Simulation summary

tetragonal CuAlSiSe4 in I-4, #82; GGA-PBEsol; m_e*: 0.26 m_0
monoclinic titanium tantalum molybdenum germanide (Ti6TaMoGe4) in C2/m, #12; r²SCAN; density ρ: 7.512 g/cm³; average nearest-neighbor distance ⟨d_NN⟩: 2.690 Å; cell parameter a: 8.446 Å; cell length b: 7.025 Å; cell parameter along the c axis: 6.706 Å; conventional unit cell angle β: 108.3 degrees
NiAs-type PtSn in P63/mmc, -0.8% biaxial strain in the (11-20) plane; r²SCAN; mean atomic volume: 20.2 Å^3/atom; vs observed: unstrained PtSn (P63/mmc): volume = 19.78 Å³/atom (diffraction)
tetragonal Y-V-Ga compound YV2Ga2 in I4/mmm, #139; GGA-PBEsol (remark: without LO-TO splitting); highest optical phonon frequency at Γ: 277 cm^-1
Cs2TiSe3 in Cmcm; MACE-MPA-0+D3(BJ) (machine-learned potential); wavenumber of the lowest-lying optical phonon at the Brillouin zone centre (negative if imaginary): 26.16 cm^-1
tetragonal calcium iridium ruthenium germanide (CaIrRuGe2) in I-4m2, #119; LDA (remark: doubtful: it includes the strain energy of another functional's geometry); formation enthalpy: -0.62 eV per atom
hexagonal calcium monotelluride in P63/mmc, #194, at 1.5 GPa, started as NiAs type; PET-OMat-S+D3(BJ) (machine-learned potential); mean atomic volume: 30.5 Å^3/atom; vs observed: CaTe (Fm-3m) at ambient pressure: volume = 31.93 Å³/atom (diffraction)
tetragonal ordered Mg0.5Hg0.5Te in P-4m2, #115; SG4; mean atomic volume: 33.9 Å^3/atom
trigonal In-Au-Ni-Sn compound InAuNiSn in P3m1, #156, +0.75% biaxial strain in the (11-20) plane; optB88-vdW; density of states within about 0.2 eV of the Fermi energy: 0.565 states/eV per atom; average v_F: 6.979 10⁵ m/s; average of the two in-plane principal stresses (tension taken as positive): 0.775 GPa
tetragonal Ti-Pt compound Ti3Pt4 in I4/mmm, #139; GGA-PBEsol; wavenumber of the lowest-lying optical phonon at the Brillouin zone centre (negative if imaginary): 64.82 cm^-1
tetragonal yttrium scandium indium nitride (YSc2InN4) in P4mm, #99; GW (G0W0 from r2SCAN); calculated lowest direct bandgap: 1.392 eV
tetragonal Fe-Ni-Ga compound Fe5NiGa2 in I4/mmm, #139, -1% biaxial strain in the (100) plane; CHGNet 0.3.0 (machine-learned potential); mean atomic volume: 11.8 Å^3/atom